Computed values

iron (space group I4/mmm), -1% (001) biaxial strain
functional: GGA-PBE
magnetization M: 0.00 μB/atom
experiment: Fe (bct, I4/mmm): saturation moment per atom 2.2 μB (40 K, 0.8 nm film on MgO(001), Au capped, polarised neutron reflection)

copper(III) oxide (space group Pn-3m), lattice fixed to that of Ag2O3
functional: DFT-LDA
magnetization M: 0.00 μB/atom

Fe2AlB2 MAB phase, +1.6% equibiaxial strain in (001), other strain components zero
functional: GGA-PBE
magnetization M: 0.53 μB/atom
experiment: Fe2AlB2 (Cmmm): net moment 0.48 μB/atom (at 2 K, by magnetometry, on a single crystal)

Fe13Ni3 (space group P4/mmm)
functional: GGA-PBE
magnetization M: 2.21 μB/atom

TiReSe4 (space group P-6m2)
functional: PBE+D3(BJ)
magnetization M: 0.09 μB/atom

VCoP (space group Pnma)
functional: GGA-PBE
magnetization M: 0.10 μB/atom

TaNiGa2 (space group I4/mmm), lattice fixed to that of TaNiAl2
functional: SCAN
magnetization M: 0.23 μB/atom

Mn8CoNiO10 (space group P1)
functional: r²SCAN
magnetization M: 0.25 μB/atom

HfTi2VO8 (space group Pmmm)
functional: PBE+U
magnetization M: 0.08 μB/atom

Ba2OsGaO6 (space group Fm-3m)
functional: HSEsol
remark: not the ground state
magnetization M: 0.30 μB/atom

Fe5CoNi4 (space group C2/m), [010]–[001] shear strain: +6.75%
functional: GGA-PBEsol
magnetization M: 1.71 μB/atom

Li4CoCuIn2 (space group R3m), +1.5% (11-20) biaxial strain
functional: DFT-LDA
magnetization M: 0.00 μB/atom